First-principles data

## MnCo2Ni [P4/mmm]
MS1 results
remark: doubtful
volume per atom: 11.6 A^3/atom

## Li9Mg2GeO3 [P-3m1]
DFT-PBEsol results
volume per atom: 13.6 A^3/atom

## UAsTe [I4/mmm]
DFT (LDA) results
volume per atom: 23.0 A^3/atom
experimental value: volume 24.74 Å³/atom (diffraction)

## VTa3B4 [Pmm2]
DFT (r2SCAN) results
volume per atom: 10.7 A^3/atom

## Mo2Pt3 [P3m1], under 12 GPa
DFT (r2SCAN) results
volume per atom: 14.8 A^3/atom

## C2H8IN [C2/m], under 4.5 GPa
HSE06+D3(BJ) results
volume per atom: 8.9 A^3/atom

## ordered Zr0.5Ti0.5O2 [R-3m]
DFT (LDA) results
volume per atom: 9.8 A^3/atom

## MnCr2Co3 [C2/m]
hybrid DFT (HSE06) results
volume per atom: 10.2 A^3/atom

## Rb4HfTe4 [I-42m]
DFT-PBEsol results
volume per atom: 57.3 A^3/atom

## ordered GaTe0.5S0.5 [P4/mmm], under 1 GPa
DFT-PBEsol results
volume per atom: 20.9 A^3/atom

## ε-titanium(II) oxide
DFT-PBEsol results
volume per atom: 10.1 A^3/atom
experimental value: TiO (Fm-3m): volume 9.89 Å³/atom (diffraction)

## Mg2ZrPbO6 [R3], +3% (0001) biaxial strain
DFT (r2SCAN) results
volume per atom: 12.2 A^3/atom

## Cs4Li2PBi [Amm2]
hybrid DFT (HSE06) results
volume per atom: 40.6 A^3/atom

## Hf2Co3Ni4 [C2/m], -0.8% (010) biaxial strain
DFT-PBEsol results
volume per atom: 12.1 A^3/atom

## Zr3GeO8 [I-42m]
PET-OMat-S (machine-learned potential) results
volume per atom: 11.2 A^3/atom
experimental value: volume 10.91 Å³/atom (diffraction)

## Hf2NbSnS8 [P2/m]
r2SCAN+D3(BJ) results
volume per atom: 21.8 A^3/atom